DFT results

crystal; space group; system; experiment; method; computed lowest direct band-gap energy E_dir [eV]
B1 ZnO; -; -; ZnO (wurtzite, P63mc): band gap = 3.37 eV (bulk); DFT-PBE; 2.664
Na2Mg2CS; P4mm; +1.5% biaxial strain in the (001) plane, other dimensions held; -; DFT (r2SCAN); 1.253
Ti3Si3N8; P-6; -; -; BLYP; 2.105
TaO₂F; P4₂/mmc, no. 131; under biaxial strain of -1.5% in the (001) plane; unstrained TaO2F (perovskite-type with empty A site, Pm-3m): band gap = 4.1 eV (powder, diffuse reflectance); HSE06@PBE; 4.424
AlGaSc₂S₆; R3, no. 146; uniaxial strain ∥ [0001]: +2%, transverse dimensions constant; -; DFT-PBEsol; 1.813
Sc₂Ge₂Te₅; P3̄m1, no. 164; under biaxial strain of +1.5% in the (0001) plane; -; DFT (LDA); 0.634
SiSn; P6̄m2, no. 187; -; -; GW (G₀W₀@PBE); 0.668
SnTiBa₂O₆; P4/mmm, no. 123; -; -; hybrid DFT (HSE06); 4.361
HfSiC₂; P3m1, no. 156; in the unit cell of TiSiC₂; -; DFT (r2SCAN); 0.950
WMoTe₄; -; 2D sheet, isotropic in-plane strain of +1.5%; -; DFT (r2SCAN); 1.173
stishovite (SiO2); P42/mnm; at 9 GPa; SiO2 (P42/mnm) at ambient pressure: optical gap = 8.75 eV (single crystal, 290 K, optical absorption threshold); revPBE; 5.572
SrFCl; P4/nmm, no. 129; in the unit cell of BaFCl; -; SCAN; 5.921
CdS; P63mc; +2.4% shear strain between [11-20] and [1-100]; unstrained CdS (sphalerite, F-43m): band gap = 2.42 eV (298 K); DFT (LDA); 0.682
NaAl2NbO6; P4mm; -; -; DFT (r2SCAN); 0.912
Al₇InN₈; Cm, no. 8; under uniaxial strain of +1.6% in the [100] direction; -; HSE06@PBE; 3.775
Ge3Si13; Pm; +1.5% biaxial strain in the (001) plane, other dimensions held; -; PBE0@PBE; 1.841